DFT results

According to vdW-DF2, Hf4ZnN2S (P-6m2, #187) (remark: doubtful: it includes the strain energy of another functional's geometry) has an enthalpy of formation of -1.23 eV atom⁻¹.
According to HSE06, dinickel silicide (Ni2Si) (Fm-3m, #225) has an enthalpy of formation of -0.37 eV atom⁻¹. Measurements on Ni2Si (Pnma) find a formation enthalpy of -141 kJ/mol (thermochemical value of Oelsen and Samson-Himmelstjerna).
At the r2SCAN level, TlBr2I (C2/m, #12) (remark: doubtful: it includes the strain energy of another functional's geometry) shows an enthalpy of formation of -0.68 eV atom⁻¹.
According to r2SCAN+rVV10, Ti2Mn2Ru (R-3m) (remark: doubtful) has an enthalpy of formation of -0.23 eV atom⁻¹.
At the PBEsol level, Cs2HgTe (Fm-3m, #225) shows an enthalpy of formation of -0.75 eV atom⁻¹.
At the LDA level, CdGa4Sb4Se (R3m, #160) (remark: doubtful: it includes the strain energy of another functional's geometry) shows an enthalpy of formation of -0.19 eV atom⁻¹.
At the PBEsol level, SrYB2O6 (R-3) shows an enthalpy of formation of -2.77 eV atom⁻¹.
According to r2SCAN, aluminum orthoarsenate (AlAsO4) (F-43m, #216) has an enthalpy of formation of -2.15 eV atom⁻¹. Experiment gives AlAsO4 (P3121) a formation enthalpy of -1431.1 kJ/mol, or -2.4721 eV/atom (298.15 K).
According to LDA, InCdGaF6 (P312) (remark: doubtful: it includes the strain energy of another functional's geometry) has an enthalpy of formation of -2.38 eV atom⁻¹.
At the PET-OMAD-S+D3(BJ) (machine-learned potential) level, Sr3BiBr3 (Pm-3m) shows an enthalpy of formation of -1.88 eV atom⁻¹.
At the vdW-DF2 level, Sc2InN (P63/mmc, #194) (remark: doubtful: it includes the strain energy of another functional's geometry) shows an enthalpy of formation of -1.13 eV atom⁻¹.
According to LDA, Au2AgAl (R-3m, #166) has an enthalpy of formation of -0.20 eV atom⁻¹.
At the r2SCAN level, BaZnAsH (P3m1) shows an enthalpy of formation of -0.87 eV atom⁻¹.
At the AM05 level, SrIr2As2 (I4/mmm, #139) shows an enthalpy of formation of -0.59 eV atom⁻¹.
At the r2SCAN level, YAgOS (R-3m, #166) shows an enthalpy of formation of -2.20 eV atom⁻¹.
At the r2SCAN level, R-Nb2O5 (C2/m) shows an enthalpy of formation of -2.94 eV atom⁻¹. As measured, Nb2O5 (phase not stated) has a formation enthalpy of -455.2 kcal/mol (298 K, combustion calorimetry).
According to r2SCAN+SOC, Ga2Al3P2Bi3 (R3m, #160) (remark: doubtful: it includes the strain energy of another functional's geometry) has an enthalpy of formation of -0.13 eV atom⁻¹.
At the AM05 level, NiIn2 (P4/mmm) shows an enthalpy of formation of -0.11 eV atom⁻¹.
According to vdW-DF3-opt1, BaCuGa (P-6m2, #187) has an enthalpy of formation of -0.24 eV atom⁻¹.
According to MS1, MgZnSn2As4 (I-4, #82) has an enthalpy of formation of -0.27 eV atom⁻¹.
According to LAK, CsMgAgSe2 (Cmme, #67) (remark: doubtful: it includes the strain energy of another functional's geometry) has an enthalpy of formation of -1.12 eV atom⁻¹.
At the r2SCAN+D3(BJ) level, InGaSSe (R3m) shows an enthalpy of formation of -0.67 eV atom⁻¹.
According to LDA, ZnAlGaSe4 (I-4, #82) has an enthalpy of formation of -0.70 eV atom⁻¹.
According to r2SCAN, CdAlGaSe2Te2 (C2, #5) has an enthalpy of formation of -0.68 eV atom⁻¹.